Computed values

| Compound | Symmetry | Case | measured | Functional | Workfunction [eV] |
|---|---|---|---|---|---|
| Ta4Nb4Ru | I4/mmm | (210) facet | - | r²SCAN+rVV10 | 4.10 |
| MoCr3 | Cmcm | (010) facet | - | r2SCAN | 4.56 |
| CsAg3Te3 | Pm-3n | (211) surface | - | r2SCAN | 4.99 |
| Pu2AlSi2 | Immm | (011) facet | - | r2SCAN | 3.25 |
| CaCuSi2 | Cmcm | (110) facet | - | r2SCAN | 2.92 |
| LiMg2Ag2 | Cmcm | (131) facet | - | r2SCAN | 3.53 |
| Ni5Ru2 | C2/c | (11-3) surface | - | r2SCAN | 4.83 |
| ScPt2Si | Cmcm | (112) surface | - | r²SCAN+rVV10 | 4.65 |
| HfVB4 | P6/mmm | (10-12) facet | - | r2SCAN | 4.40 |
| CuTa2O6 | P42/mnm | (110) surface | - | r2SCAN | 6.18 |
| Y4Ge2N | I4/mmm | (110) facet | - | r2SCAN | 2.02 |
| YNb6Sn6 | P6/mmm | (10-11) facet | - | r2SCAN | 4.33 |
| MnPd4 | I4/m | (310) facet | - | r2SCAN | 4.76 |
| LuMn4Al8 | I4/mmm | (001) surface | - | r2SCAN | 3.60 |
| BaIrIn6 | P4/mmm | (101) surface | - | r2SCAN | 3.05 |
| BaRhCd | C2/m | (401) surface | - | r2SCAN | 2.91 |
| CsPd4Sb12 | Im-3 | (310) facet | - | r2SCAN | 3.98 |
| Hf3Al2 | P42/mnm | (201) surface | - | r2SCAN | 3.93 |
| Hf3GaC | Cmcm | (150) facet | - | r2SCAN | 3.65 |
| La2MgSb4 | P-4m2 | (110) facet | - | r²SCAN+rVV10 | 4.26 |
| orthorhombic zinc tin nitride | Pna21 | (110) facet | ZnSnN2 (Pna21): work function = 4.04 eV (film, (001) face, UPS) | r2SCAN | 5.08 |
| Zr3O | R-3c | (01-12) facet | - | PBEsol | 3.55 |
| CaNiIn4 | Cmcm | (150) surface, no spin | - | PBEsol | 3.89 |
| Pm4HgS2 | Cmcm | (012) surface | - | r²SCAN+rVV10 | 3.53 |
| Er2Ni2Sn | P4/mbm | (100) facet, spin polarisation off | - | r2SCAN | 3.11 |
| β-diniobium carbide | - | (21-31) facet | - | r2SCAN | 3.70 |
| Na5Ca2 | R-3m | (10-17) facet | - | r2SCAN | 2.92 |
| Ba4LaO5 | I4/m | (101) facet | - | r2SCAN | 2.34 |
| ThRu2Ge2 | I4/mmm | (103) facet | - | r²SCAN+rVV10 | 4.16 |
| NiIrSi | Pnma | (210) facet, spin polarisation off | - | r2SCAN | 5.11 |
| La2CuSb4 | P-4m2 | (112) facet | - | r²SCAN+rVV10 | 4.07 |
| copper | - | (111) facet | work function = 4.76 eV ((111) face, photoelectric) | r²SCAN+rVV10 | 4.96 |